DFT results

Within PBE+D3, cubic aluminum antimonide is found to have a static dielectric constant of 12.9. When it is measured, the static permittivity is 11.21 (zincblende, 300 K). Within DFT (LDA), Ba3O13V4 [C2/c, no. 15] is found to have a static dielectric constant of 9.9. Experiment gives it a static permittivity of 9.6 (polycrystal, microwave dielectric measurement). wolframite-type magnesium tungstate was studied in hybrid DFT (HSE06), where its static dielectric constant equals 13.5. Experiment gives it a static permittivity of 18 (298 K, component eps11, 5-500 kHz). Mn4Nb2O9 [P-3c1, no. 165] was studied in PBE+D3 (remark: D3 may have made this false), where its static dielectric constant equals 24.8. When it is measured, the static permittivity is 16 (at microwave frequency). Cr2O3 [R-3c] was studied in PBE+D3, where its static dielectric constant equals 15.2. As measured, Cr2O3 (R-3c) has a static permittivity of 11.8. rock-salt KBr [Fm-3m] was studied in DFT (PBEsol), where its static dielectric constant equals 5.3. Experimentally, it has a static permittivity of 4.9. Within r2SCAN+rVV10, ZnTa2O6 [P42/mnm] is found to have a static dielectric constant of 37.4. As measured, ZnTa2O6 (Pbcn) has a static permittivity of 38 (ceramic, 298 K). Within hybrid DFT (HSE06), zinc-blende copper(I) chloride [F-43m, no. 216] is found to have a static dielectric constant of 6.6. Experiment gives it a static permittivity of 8 (cubic). Within r2SCAN+D3, with PBEsol+U's ε∞, perovskite potassium cobalt fluoride is found to have a static dielectric constant of 7.1. As measured, it has a static permittivity of 7.04 (capacitance at 100 kHz). Within HSEsol, α-sodium molybdate is found to have a static dielectric constant of 6.2. When it is measured, the static permittivity is 4.1 (ceramic, microwave, 13.394 GHz). triclinic silver dimolybdate was studied in revPBE+D3, where its static dielectric constant equals 18.8. Experimentally, it has a static permittivity of 13.3 (ceramic, microwave, sintered at 460 C). Within r2SCAN+rVV10, K2Mo2O7 [P-1] is found to have a static dielectric constant of 10.6. In the lab, K2Mo2O7 (P-1) shows a static permittivity of 7.5 (triclinic, ceramic, at microwave frequency). Within PBE0, GdFeO3 [Pnma] is found to have a static dielectric constant of 27.3. RbCoF3 (rubidium cobalt fluoride) [Pm-3m, no. 221] was studied in revPBE, where its static dielectric constant equals 9.7. Measurements on it find a static permittivity of 6.14 (capacitance at 100 kHz). Within revPBE, 3C-silicon carbide is found to have a static dielectric constant of 10.4. In the lab, it shows a static permittivity of 9.72 (cubic, 298 K, infrared). Within DFT (PBEsol), Ba4NaO12Sb3 [Im-3m, no. 229] is found to have a static dielectric constant of 26.8. When Ba4NaO12Sb3 (Im-3m) is measured, the static permittivity is 14.8 (cubic, at 1 MHz).